ordered Ge0.8Sn0.2O (I4, no. 79); DFT-PBEsol; mean electron mass 0.83 m_e
CsCl-type ZrRh; DFT-r2SCAN; density of states within about 0.2 eV of the Fermi level 0.897 states/eV per atom; mean Fermi velocity 5.797 10⁵ m/s
Sc4Ru3Pd (Cmmm, no. 65); DFT (LDA); density of states within about 0.2 eV of the Fermi level 0.531 states/eV per atom
Ba2InP2 (Cmc2_1, no. 36); DFT-HSE06 (remark: doubtful: it includes the strain energy of another functional's geometry); energy of formation -0.90 eV/atom
Pt6Al8Si (R-3, no. 148), fixed Pt6Ga8Si cell; PBEsol+SOC; density of states within about 0.4 eV of the Fermi level 0.194 states/eV per atom
Tl2AuI3Br2 (P-1, no. 2); LC-ωPBE; calculated smallest direct gap 4.849 eV
FeIn2S4 (I-4, no. 82); DFT-HSE06; calculated band gap 2.52 eV; vs measured: FeIn2S4 (alloy, Fd-3m): band gap 1.46 eV (20 K, optical transmission)
CuZnS2 (P3m1); DFT-PBEsol; volume 18.0 Å³/atom
BiFeO3 (R3m); rSCAN; largest spin moment on one atom 4.146 μB; vs measured: BiFeO3 (R3c): ordered moment 3.75 μB (for Fe)
Sr2CaB2Se6 (C2/m, no. 12); DFT-HSE06; volume 26.3 Å³/atom
C22H8S6 (P-1), at 1 GPa; HISS; mean electron mass 7.10 m_e
Cs4Se2TeS3 (P1), P1 order with 25% unlike pairs; PET-MAD-S 1.6 (machine-learned potential); volume 38.4 Å³/atom